Simulation summary

1. Cr2GeO4F2 (Pnma): CHGNet 0.3.0 (machine-learned potential) (remark: not the ground state) average volume per atom 11.7 A^3/atom
2. zinc-blende aluminium phosphide: PBE+D3(BJ) average volume per atom 20.3 A^3/atom
3. W2MoReS8 (Pmm2): DFT (LDA) theoretical band gap E<sub>g</sub> 0.00 eV
4. orthorhombic CaCoCO<sub>4</sub> (Ccc2): PBE+U net magnetization 0.00 Bohr magnetons per atom
5. C15 ZrMn2 (Fd-3m): DFT (PBE) heat of formation -0.22 eV per atom [observed: ZrMn2 (P63/mmc): formation enthalpy = -66.6 kJ/mol (high-temperature drop calorimetry)]
6. tetragonal TaGa<sub>3</sub> (I4/mmm), under an applied pressure of 3 GPa: DFT (r2SCAN) electronic density of states near the Fermi level (within about 0.2 eV) 0.144 states/eV per atom
7. monoclinic Y<sub>2</sub>Sc<sub>2</sub>GaN<sub>5</sub> (C2/m), cell parameters taken from Y<sub>2</sub>Sc<sub>2</sub>InN<sub>5</sub>: SCAN theoretical band gap E<sub>g</sub> 1.02 eV
8. PbAl2ZrO6 (P4/mmm): GW (G0W0 from PBEsol) theoretical band gap E<sub>g</sub> 3.16 eV
9. orthorhombic K<sub>4</sub>BiPO<sub>5</sub> (Amm2): DFT (PBE) heat of formation -1.47 eV per atom
10. cubic VFeCoGe (F-43m): DFT (PBE) electronic density of states near the Fermi level (within about 0.2 eV) 0.504 states/eV per atom, mean Fermi velocity ⟨v<sub>F</sub>⟩ 1.865 10⁵ m/s, spin polarization near E<sub>F</sub> 80.71 %, maximum spin magnetic moment on a single atom 1.138 μB
11. hexagonal KLiTe<sub>2</sub> (P6<sub>3</sub>/mmc), under an applied pressure of 0.5 GPa: PET-OMAD-S (machine-learned potential) (remark: without LO-TO splitting) highest optical phonon frequency at Γ 203 cm^-1
12. β-cobalt: DFT (LDA) average volume per atom 10.1 A^3/atom [observed: volume = 11.13 Å³/atom (291 K, diffraction)]
13. rhombohedral CdSn<sub>3</sub>S<sub>4</sub> (R-3m), uniaxial strain ∥ [0001]: -3%: PET-MAD-S 1.6 (machine-learned potential) E<sub>strained</sub> − E<sub>unstrained</sub> 3.336 meV per atom, longitudinal stress in uniaxial tension (+) or compression (−) -1.532 GPa
14. Ga5ScN6 (R3), on the lattice of Ga5AlN6: DFT (r2SCAN) hole conductivity effective mass (directional harmonic mean) 0.632 m0
15. Hf2N2ClBr, sheet: DFT (PBEsol) (remark: doubtful) ionization potential (IP) 6.31 eV
16. monoclinic Bi<sub>3</sub>V<sub>3</sub>N<sub>8</sub> (Pm): LAK (remark: doubtful: it includes the strain energy of another functional's geometry) heat of formation -0.15 eV per atom